Calculated properties

| Formula | Symmetry | System | experiment | Method | Remark | Result |
|---|---|---|---|---|---|---|
| WMo3N4 | No. 156 | P3m1 order with 12% unlike pairs | - | PET-OMat-S (machine-learned potential) | - | polycrystalline shear modulus in the Voigt-Reuss-Hill approximation 205.2 GPa; Hill-averaged Young's modulus 516.7 GPa; ΔE vs. P-6m2 order -23.67 meV/atom |
| HfSnS4 | - | ultrathin sheet | - | PBEsol+SOC | - | CBM depth below vacuum 6.2 eV |
| Hf5Nb3N8 | No. 10 | - | - | PET-OMAD-S (machine-learned potential) | - | bulk modulus 265 GPa |
| Bi2FeAlO6 | No. 148 | +2% biaxial strain in the (0001) plane | - | PBE | - | out-of-plane strain ε_⊥ for the (0001) orientation -0.844 % |
| HfZrN2 | P4/mmm | +2% biaxial strain in the (001) plane | - | SevenNet-l3i5 (machine-learned potential) | - | energy relative to the unstrained structure 15.30 meV/atom; average in-plane normal stress (+ tensile, − compressive) 9.788 GPa |
| antifluorite Rb2S | No. 225 | -2% biaxial strain in the (001) plane | - | PBEsol | - | lowest optical phonon frequency at Γ (imaginary shown as negative) 83.37 cm-1 |
| SnGeSi2O8 | C2 | +3% biaxial strain in the (001) plane, other dimensions held | - | LDA | - | computed band-gap energy 3.1 eV |
| Hg3S2Se | No. 156 | - | - | Stillinger-Weber (force field) | - | cell volume per atom 26 A^3/atom |
| GeSi2C2Sn | No. 156 | +1.6% uniaxial strain along [11-20], other dimensions held | - | r²SCAN | - | average DOS within approximately ±0.4 eV of the Fermi level 0.089 states/eV per atom; energy relative to the unstrained structure 2.470 meV/atom; stress along the uniaxial loading direction (positive for tension) 3.208 GPa |
| Mg4GaSb | No. 166 | - | - | LDA | - | E_f -0.2 eV/atom |
| L21 Ru2FeSn | - | -1.2% biaxial strain in the (001) plane | Ru2FeSn (Fm-3m): ordered moment = 3.16 μB (for Fe, at 15 K, by neutron diffraction, on a powder) | PBEsol | - | average DOS within approximately ±0.2 eV of the Fermi level 0.661 states/eV per atom; avg. Fermi velocity v_F 3.417 10⁵ m/s; spin polarization near the Fermi level 54.29 %; largest local spin magnetic moment μ_spin 3.053 Bohr magnetons; energy relative to the unstrained structure 4.091 meV/atom; average in-plane normal stress (+ tensile, − compressive) -3.585 GPa |
| Al2BN3 | - | ultrathin sheet, +1% biaxial strain in its plane | - | HSE06@PBE | - | IP 6.2 eV |
| HfZrTiTe6 | P3m1 | -1.5% biaxial strain in the (0001) plane | - | PBE+D3(BJ) | - | energy relative to the unstrained structure 3.457 meV/atom; average in-plane normal stress (+ tensile, − compressive) -1.399 GPa |
| BiNbO4 | No. 2 | - | volume = 13.55 Å³/atom (diffraction) | PBEsol | - | cell volume per atom 13 A^3/atom |
| Ge2SiC | No. 25 | - | - | PET-MAD-S 1.6 (machine-learned potential) | doubtful: it relaxed to a cell whose proportions differ from the given one's by over 8%; without LO-TO splitting | highest optical phonon frequency at Γ 652 cm-1 |
| SrGdCuSe3 | No. 62 | - | - | PBE+U | - | cell volume per atom 25 A^3/atom |
| norsethite BaMgC2O6 | No. 167 | - | - | LDA | - | computed minimum direct band gap 4.204 eV |
| ZrN | No. 194 | - | - | revPBE | - | average DOS within approximately ±0.2 eV of the Fermi level 0.275 states/eV per atom |
| AlGaB2N4 | No. 38 | -2% uniaxial strain along [001] | - | PBEsol | - | unit-cell edge length a 2.823 Å; cell parameter along the b axis 5.639 Å; lattice constant c 8.186 Å; D_calc 4.444 g/cm^3; average nearest-neighbor distance ⟨d_NN⟩ 1.689 Å; shortest center-to-vertex distance in the Al coordination polyhedron 1.841 Å |
| BaPdF4 | No. 140 | -2.25% biaxial strain in the (110) plane, other dimensions held | - | PBE | - | computed minimum direct band gap 1.338 eV |
| Si3C2Ge | No. 25 | - | - | PBEsol | doubtful: the k-mesh, or the interpolation on it, may be too coarse | cell volume per atom 13 A^3/atom |
| InGaSeTe | Fmmm | - | - | PBEsol | - | E_f -0.4 eV/atom |
| CuInGeSe4 | No. 82 | - | - | r²SCAN | - | computed minimum direct band gap 1.048 eV |
| magnesite (MgCO3) | - | - | volume = 9.31 Å³/atom (diffraction) | SevenNet-0 (machine-learned potential) | - | cell volume per atom 10 A^3/atom |